[HSE03] antimony trisulfide, neutral vacant Sb site (VSb) (3-fold site) in a sheet, calculated in a cell of 30 atoms: computed largest spacing between adjacent energy levels near the Fermi level = 0.924 eV, computed energy of the lowest unoccupied state relative to the highest occupied state = 0.763 eV, total magnetization of the cell = 1 μ_B, highest spin magnetic moment among all atomic sites = 0.194 μ_B
[HSE06] fergusonite lutetium niobate (C2/c), substitutional Ru impurity at the Nb site (RuNb), x_Ru = 12.5%: computed largest spacing between adjacent energy levels near the Fermi level = 2.160 eV, computed energy of the lowest unoccupied state relative to the highest occupied state = 2.160 eV, total magnetization of the cell = 1 μ_B, highest spin magnetic moment among all atomic sites = 0.557 μ_B
[AM05] triclinic Ge3SSn3Te5 (P1), neutral vacant Sn site (VSn) (next to 6 Te), calculated in a cell of 24 atoms: computed largest spacing between adjacent energy levels near the Fermi level = 0.410 eV, computed energy of the lowest unoccupied state relative to the highest occupied state = 0.000 eV
[HSE06] monoclinic Br2H4MnO2 (C2/m), neutral native Mn interstitial (Mn_i), calculated in a cell of 36 atoms (remark: not the ground state): computed largest spacing between adjacent energy levels near the Fermi level = 3.936 eV, computed energy of the lowest unoccupied state relative to the highest occupied state = 3.936 eV, total magnetization of the cell = 25 μ_B, highest spin magnetic moment among all atomic sites = 4.572 μ_B
[TPSSh] SiO2 (P1), Pd substituting for Si (site 2 of 4), 1 in 8: computed largest spacing between adjacent energy levels near the Fermi level = 3.110 eV, computed energy of the lowest unoccupied state relative to the highest occupied state = 1.709 eV [experiment: undoped SiO2 (phase not stated): band gap = 9.0 eV (300 K)]
[HSE06] CaPdBN (P4/nmm), C substituting for N, 1 in 8: computed largest spacing between adjacent energy levels near the Fermi level = 0.290 eV, computed energy of the lowest unoccupied state relative to the highest occupied state = 0.000 eV
[TASK] tetragonal Ga2S2Te (I41md), substitutional As impurity at the S site (AsS), 1 out of 12: computed largest spacing between adjacent energy levels near the Fermi level = 2.597 eV, computed energy of the lowest unoccupied state relative to the highest occupied state = 0.000 eV
[r2SCAN+D3(BJ)] trigonal Hf3S5Te (P31m): computed largest spacing between adjacent energy levels near the Fermi level = 1.093 eV, computed energy of the lowest unoccupied state relative to the highest occupied state = 1.093 eV
[r2SCAN+rVV10] alpha-bismuth ferrite, substitutional Re impurity at the Fe site (ReFe), 1 out of 8 (remark: doubtful: the moment doesn't fit the electron count, so bands are partly filled on this k-mesh): computed largest spacing between adjacent energy levels near the Fermi level = 0.918 eV, computed energy of the lowest unoccupied state relative to the highest occupied state = 0.000 eV
[HSE06] trigonal Cu2GeS4Sr (P3221), neutral native Sr interstitial (Sr_i), calculated in a cell of 24 atoms: computed largest spacing between adjacent energy levels near the Fermi level = 1.931 eV, computed energy of the lowest unoccupied state relative to the highest occupied state = 1.931 eV [experiment: undoped Cu2GeS4Sr (trigonal): band gap = 2.8 eV]
[HSE06] tetragonal beryllium telluride (P42/mnm), substitutional S impurity at the Te site (STe), 1 out of 16: computed largest spacing between adjacent energy levels near the Fermi level = 2.588 eV, computed energy of the lowest unoccupied state relative to the highest occupied state = 2.588 eV [experiment: undoped BeTe (zinc blende, F-43m): band gap = 2.8 eV (300 K, indirect, optical reflection)]
[r²SCAN] SrBe2PAs (I4mm), neutral Be vacancy, 25-atom cell (remark: doubtful: the moment doesn't fit the electron count, so bands are partly filled on this k-mesh): computed largest spacing between adjacent energy levels near the Fermi level = 0.838 eV, computed energy of the lowest unoccupied state relative to the highest occupied state = 0.000 eV
[HISS] triclinic Hg5SeTe5Zn (P1): computed largest spacing between adjacent energy levels near the Fermi level = 0.401 eV, computed energy of the lowest unoccupied state relative to the highest occupied state = 0.401 eV
[r2SCAN0] beta-indium monoselenide: computed largest spacing between adjacent energy levels near the Fermi level = 2.131 eV, computed energy of the lowest unoccupied state relative to the highest occupied state = 2.131 eV [experiment: band gap = 1.34 eV (as the energy of the lowest free exciton, at 17 K, by optical absorption, on a single crystal)]
[HSE06] monoclinic Hg3S4Se2Zn3 (Cm): computed largest spacing between adjacent energy levels near the Fermi level = 1.263 eV, computed energy of the lowest unoccupied state relative to the highest occupied state = 1.263 eV
[r²SCAN] ZrRuIrAl (F-43m): computed largest spacing between adjacent energy levels near the Fermi level = 0.244 eV, computed energy of the lowest unoccupied state relative to the highest occupied state = 0.244 eV
[BEEF-vdW] CuZrI6 (C2): computed largest spacing between adjacent energy levels near the Fermi level = 1.362 eV, computed energy of the lowest unoccupied state relative to the highest occupied state = 0.064 eV
[LDA] chalcopyrite BCuSe2: computed largest spacing between adjacent energy levels near the Fermi level = 1.591 eV, computed energy of the lowest unoccupied state relative to the highest occupied state = 1.591 eV
[HISS] triclinic BaCrF8Sr2 (P-1): computed largest spacing between adjacent energy levels near the Fermi level = 5.779 eV, computed energy of the lowest unoccupied state relative to the highest occupied state = 5.779 eV, highest spin magnetic moment among all atomic sites = 3.308 μ_B
[HSE06] monoclinic ordered Sc0.5Al0.5N (P2/m): computed largest spacing between adjacent energy levels near the Fermi level = 1.899 eV, computed energy of the lowest unoccupied state relative to the highest occupied state = 1.899 eV
[HSE06] hexagonal rubidium hexafluorogermanate (P63mc): computed largest spacing between adjacent energy levels near the Fermi level = 8.602 eV, computed energy of the lowest unoccupied state relative to the highest occupied state = 8.602 eV
[HSE06] orthorhombic AlAs4BIn2 (Amm2), substitutional Ge impurity at the B site (GeB), 1 out of 4: computed largest spacing between adjacent energy levels near the Fermi level = 0.343 eV, computed energy of the lowest unoccupied state relative to the highest occupied state = 0.000 eV
[PBEsol] monoclinic Ge2S2Te (Cc), substitutional In impurity at the Ge site (InGe) (4-fold site), 1 out of 12: computed largest spacing between adjacent energy levels near the Fermi level = 0.887 eV, computed energy of the lowest unoccupied state relative to the highest occupied state = 0.000 eV
[HSE06] tetragonal ordered Mg0.25Cd0.25Hg0.5Se (I-42m), substitutional Bi impurity at the Hg site (BiHg), x_Bi = 25%: computed largest spacing between adjacent energy levels near the Fermi level = 0.953 eV, computed energy of the lowest unoccupied state relative to the highest occupied state = 0.000 eV